First-principles data

Calculations on CrZrHfN3 (I4mm) with WC yield a net magnetic moment of 0.4 μB/atom.

With PBEsol, we obtain for γ-TiAl (No. 123) an elastic Debye temperature of 567.5 K.

With PBEsol, we obtain for YRu2Si2 (No. 139) a formation energy of -0.9 eV/atom.

As measured, GaAs0.4P0.6 (alloy, F-43m) has a band gap of 2.1 eV (300 K). With PBE, we obtain for Ga5P3As2 (R3m) a calculated band gap of 0.8 eV.

Calculations on ZrVN2 (No. 166) (under 6 GPa) with PBEsol yield a lattice constant a of 3.068 Å, a lattice constant c of 14.60 Å, a density of 7.124 g/cm³ and a mean distance to the nearest neighbour of 2.121 Å.

With PBE+D3(BJ), we obtain for ZrPtS4 (No. 12) (+1.5% (100) biaxial strain) an energy relative to the unstrained cell of 3.613 meV/atom and a mean in-plane stress, positive in tension of 1.973 GPa.

With AM05, we obtain for a two-dimensional crystal of MoTiSe4 a work function of 4.9 eV.

With LDA, we obtain for a two-dimensional crystal of PbGeS2Se2 (biaxial in-plane strain ε = +1.6%) a density of states within about 0.2 eV of the Fermi level of 0.288 states/eV per atom, an energy relative to the unstrained cell of 5.541 meV/atom and a mean in-plane stress, positive in tension of 1.417 N/m.

Calculations on a sheet of TiSTe (+3% biaxial strain in its plane) with PBE+SOC (remark: doubtful: so small a gap may close between the k-points) yield a calculated band gap of 0.0 eV.

In the lab, Si0.5Ge0.5 (diamond-type random alloy, Fd-3m) shows a highest zone-centre phonon of 490 cm⁻¹ (film, 300 K, Raman scattering). With PBEsol, we obtain for ordered Si0.5Ge0.5 (No. 53) (-3% (001) biaxial strain) (remark: without LO-TO splitting) a highest zone-center phonon frequency of 512 cm-1.

Calculations on LiZnN (F-43m) (+0.8% biaxial strain in the (110) plane) with CHGNet 0.3.0 (machine-learned potential) yield an energy relative to the unstrained cell of 0.549 meV/atom and a mean in-plane stress, positive in tension of 1.224 GPa.

Calculations on ordered Mg0.5Cd0.5S (No. 166) (under 12 GPa) with PBE+SOC yield a calculated band gap of 1.5 eV.